First-principles data

Compound	Symmetry	Case	Functional	Calculated bandgap energy [eV]	lab value
AuAg	Pmma	(001) surface, 10.0 Å film	r²SCAN+SOC	0.0	-
monoclinic Al₂GaN₃(1 0 0) surface	C2/m	12.3 Å film	DFT-HSE06	3.2	Al2GaN3 (alloy, P63mc): band gap = 4.87 eV (film, optical transmittance and reflectance)
monoclinic As₂Ge₃P	C2/m	-	HSE06+D3(BJ)	1.0	-
Ba2MgP2	Cmc21	(100) surface, 6.6 Å film	DFT-HSE06	0.7	-
monoclinic ordered Sn₀.₂₅Ge₀.₇₅	P2/m	-	r²SCAN+rVV10	0.0	-
rhombohedral MnPt₂Sn₄	R3̄m	-	DFT-PBEsol	0.0	-
Hg2InSe	C2/m	(010) surface, 10.2 Å film	HSEsol	0.2	-
FeCo6Ni2	-	(001) film, about 10 Å thick (on the ordered crystal's own axes), with Pt for the outermost Co	DFT-PBEsol	0.0	-